Computed values

r2SCAN+D3(BJ) run on orthorhombic AtBr₂Cl (Cmc2₁, No. 36) finished: volume = 34.2 Å³/atom
HSE06 run on LaSH (P-6m2), at 3 GPa finished: volume = 17.5 Å³/atom
PBEsol run on monoclinic Y₄CuSeS₂ (P2/m, No. 10) finished: volume = 21.5 Å³/atom
PET-MAD-S 1.6 (machine-learned potential) run on monoclinic In₃Ga₃PSb₅ (Pm, No. 6), +2.4% uniaxial strain along [001] finished: volume = 30.7 Å³/atom
MACE-MPA-0 (machine-learned potential) run on tetragonal BaMn₂Al₂ (I4/mmm, No. 139) (remark: doubtful: it relaxed to a cell whose proportions differ from the given one's by over 8%) finished: volume = 22.4 Å³/atom
PBEsol run on rhombohedral Cd₂HgZn₂Se₅ (R3m, No. 160) finished: volume = 26.0 Å³/atom
r2SCAN run on orthorhombic MgAl₂Se₄ (Ima2, No. 46), Ima2 order finished: volume = 25.1 Å³/atom
CHGNet 0.3.0 (machine-learned potential) run on cubic Cs₂NaNF₆ (Fm3̄m, No. 225), at 9 GPa finished: volume = 13.5 Å³/atom
MACE-MPA-0 (machine-learned potential) run on CdHgBe2S4 (I-42m) finished: volume = 19.8 Å³/atom
PET-OMat-S (machine-learned potential) run on orthorhombic CuAgC₄N₆ (Amm2, No. 38), +2% biaxial strain in the (001) plane (remark: doubtful: it relaxed to a cell whose proportions differ from the given one's by over 8%) finished: volume = 18.4 Å³/atom
r2SCAN run on cubic La₂AgPb (Fm3̄m, No. 225) finished: volume = 30.2 Å³/atom
r2SCAN run on rhombohedral Mg₂ScNi₉ (R3̄m, No. 166), +2% biaxial strain in the (0001) plane finished: volume = 12.9 Å³/atom
r2SCAN run on monoclinic Cs₄CdZnSi₂ (C2/m, No. 12) finished: volume = 39.7 Å³/atom
PET-OMat-S (machine-learned potential) run on La3RhTe2 (I4/mmm) finished: volume = 32.2 Å³/atom
PET-OMAD-S (machine-learned potential) run on monoclinic TiNbGe₂Si₂ (C2, No. 5) finished: volume = 14.9 Å³/atom
HSE06+D3 run on tetragonal HgI (I4/mmm, No. 139) finished: volume = 37.3 Å³/atom; vs experimental value: volume = 35.39 Å³/atom (diffraction)
EAM (force field) run on Ag3Cu4 (I4/mmm), -1% biaxial strain in the (001) plane (remark: doubtful: it relaxed to a cell whose proportions differ from the given one's by over 8%) finished: volume = 14.0 Å³/atom
vdW-DF-cx run on rhombohedral AgCu (R3̄m, No. 166) finished: volume = 14.3 Å³/atom
PBEsol run on Mn3Ge (Pm-3m) finished: volume = 11.6 Å³/atom
PET-OMat-S (machine-learned potential) run on orthorhombic AlBiTe (Cmc2₁, No. 36) finished: volume = 34.7 Å³/atom
vdW-DF run on tetragonal NbF₅ (P4/n, No. 85), at 1.5 GPa finished: volume = 13.5 Å³/atom; vs experimental value: NbF5 (C2/m) at ambient pressure: volume = 14.72 Å³/atom (diffraction)
MS-PBEl run on orthorhombic Cr₄Mn₃Ru (Pmmm, No. 47) finished: volume = 11.3 Å³/atom
rVV10 run on triclinic YGaI₂Cl₂ (P1̄, No. 2), -2% biaxial strain in the (001) plane finished: volume = 34.4 Å³/atom
PET-OMat-S (machine-learned potential) run on tetragonal Zr₈V (I4/mmm, No. 139), +1.5% biaxial strain in the (001) plane finished: volume = 22.2 Å³/atom
optPBE-vdW run on rhombohedral LiCa₂AgCl₆ (R3, No. 146) finished: volume = 25.1 Å³/atom
PET-OMat-S (machine-learned potential) run on AlB2-type TiB2 (P6/mmm), +3.6% uniaxial strain along [11-20] finished: volume = 8.8 Å³/atom; vs experimental value: unstrained TiB2 (P6/mmm): volume = 8.55 Å³/atom (diffraction)
r2SCAN run on Cu3Al5 (C2/m), at 16 GPa finished: volume = 12.5 Å³/atom
WC run on rhombohedral Cd₂AsCl (R3m, No. 160) finished: volume = 28.6 Å³/atom
HSE06 run on monoclinic Mn₃FeB₃C (Pm, No. 6) (remark: doubtful: it relaxed to a cell whose proportions differ from the given one's by over 8%) finished: volume = 9.0 Å³/atom
rVV10 run on monoclinic C₄H₆As₁₀ (P2₁/c, No. 14), at 0.5 GPa finished: volume = 17.4 Å³/atom
LDA run on α-O (C2/m, No. 12), started as C2/m finished: volume = 14.7 Å³/atom
r2SCAN run on cubic HfSiO₄ (F4̄3m, No. 216), -1.2% uniaxial strain along [110] finished: volume = 22.9 Å³/atom; vs experimental value: unstrained HfSiO4 (I41/amd): volume = 10.73 Å³/atom (diffraction)